Computed values

At the r²SCAN0 level, Cu2GeSe3 (space group Cc, monoclinic) (remark: doubtful) shows a calculated minimum direct band gap of 1.226 eV. In the lab, it shows a band gap of 0.81 eV (300 K, optical absorption edge).
At the TASK level, Cu2InBS4 (space group I-4) shows a calculated minimum direct band gap of 2.085 eV.
According to DFT-r2SCAN, CBr4 (space group I-42m, tetragonal) has a calculated minimum direct band gap of 3.124 eV.
According to PBEsol+D3(BJ), AgGa4AlSe8 (space group P-42m) has a calculated minimum direct band gap of 0.717 eV.